With r2SCAN, we obtain for α-tin(II) oxide a cell volume per atom of 18.0 A^3/atom. In experiments on it, the volume is 18.13 Å³/atom (296 K, diffraction).
With r2SCAN+D3, we obtain for beta-cadmium diphosphide a cell volume per atom of 23.0 A^3/atom. When CdP2 (P43212) is measured, the volume is 23.04 Å³/atom (diffraction).